compound & space group & case & theory & remark & result & lab value \\
\hline
MgAg2GeTe4 & I-4 & -1.6% biaxial strain in the (001) plane & PBEsol & - & lattice constant a 6.201 Å; lattice constant c 12.72 Å; density 5.587 g/cm³; mean distance to the nearest neighbour 2.662 Å; shortest distance from Ge to its first shell of neighbours 2.615 Å; longest distance from Ge to its first shell of neighbours 2.615 Å & - \\
zirconium tetrachloride & No. 13 & uniaxial strain ∥ [100]: -3% & optB88-vdW & - & energy relative to the unstrained cell 1.779 meV/atom; uniaxial stress, positive in tension -0.682 GPa & - \\
Zr3N4 & Fd-3m & - & GLLB-SC & - & electron effective mass 0.37 electron masses & - \\
HfSSe & P3m1 & - & optB88-vdW & - & volume 24.0 Å³ per atom & - \\
Na3SbS4 & I-43m & - & PBE & - & calculated smallest direct gap 1.624 eV & - \\
fluorite-type CoSi2 & Fm-3m & +1.6% biaxial strain in the (110) plane & PBEsol & - & density of states within about 0.2 eV of the Fermi level 0.354 states/eV per atom; mean Fermi velocity 7.223 10⁵ m/s; energy relative to the unstrained cell 6.025 meV/atom; mean in-plane stress, positive in tension 4.487 GPa & - \\
Pt2 S1 Se1 Te2 & Pm & - & LDA & doubtful: it includes the strain energy of another functional's geometry & formation energy -0.41 eV per atom & - \\
Ti3VSi8 & Amm2 & -2.4% biaxial strain in the (001) plane, other dimensions held & LDA & - & density of states within about 0.4 eV of the Fermi level 0.343 states/eV per atom; energy relative to the unstrained cell 22.82 meV/atom; mean in-plane stress, positive in tension -12.03 GPa & - \\
NaBa$_{3}$BiO$_{6}$ & No. 167 & uniaxial strain ∥ [1-100]: +1% & LDA & doubtful & hole mass (harmonic mean over directions) 1.938 m_e & - \\
SiMo4Ge7 & Pm & -0.5% biaxial strain in the (001) plane & r2SCAN & - & density of states within about 0.4 eV of the Fermi level 0.119 states/eV per atom; energy relative to the unstrained cell 0.914 meV/atom; mean in-plane stress, positive in tension -1.882 GPa & - \\
fluorite cadmium fluoride & No. 225 & - & r2SCAN & without LO-TO splitting & highest zone-center phonon 313 cm⁻¹ & highest zone-centre phonon 315 cm⁻¹ (300 K, Raman scattering) \\
FeNbO$_{2}$Se$_{2}$ & No. 10 & spin-unpolarized & rev-vdW-DF2 & - & energy relative to the ferromagnetic start 33.89 meV per Fe atom & - \\